| Compound | Space group | System | experiment | Method | Remark | Result |
|---|---|---|---|---|---|---|
| KNa2AgO2 | I4/mmm | - | - | DFT (PBEsol) | doubtful | hole mass (harmonic mean over directions) 2.199 m_e |
| ZrAgGa | P6₃/mmc | - | - | DFT (PBEsol) | - | lowest optical phonon at the zone centre (negative if imaginary) 39.73 cm⁻¹ |
| C₂H₈IN | C2/m | - | - | rVV10 | - | volume 11 Å³/atom |
| Pd₄AuCuSn₂ | Pmmm | (001) plane strained biaxially by -4.5% | - | DFT (PBEsol) | - | lowest optical phonon at the zone centre (negative if imaginary) 51.52 cm⁻¹ |
| Pd₂NiSn | P4/mmm | - | - | DFT-LDA | - | lowest optical phonon at the zone centre (negative if imaginary) 117.2 cm⁻¹ |
| Ca₃Hg₂As₄ | C2/m | - | - | DFT (PBEsol) | - | elastic Debye temperature 237.9 K |
| Nb₆AgHg₃ | Amm2 | - | - | HSEsol+SOC | - | calculated band gap 0.0 eV |
| T′-phase La₂CuO₄ | - | - | La2CuO4 (Cmce): volume = 13.58 Å³/atom (diffraction) | MACE-MPA-0 (machine-learned potential) | - | volume 15 Å³/atom |
| AgCu₄NiBi₂ | Pm | - | - | DFT (PBEsol) | - | density of states within about 0.2 eV of the Fermi level 0.400 states/eV per atom |
| AuRhO2 | R-3m | +5.4% shear strain between [1-100] and [0001] | - | PBEsol+DMFT | - | largest lasting moment of a d shell in the paramagnet 0.000 μB; largest instantaneous moment of a d shell 1.009 μB |
| KScS₂ | P6₃/mmc | - | - | DFT (r2SCAN) | - | mean electron effective mass 0.74 m_e |
| RuSi₂ | P4/mmm | - | - | DFT (PBEsol) | - | elastic Debye temperature 555.5 K |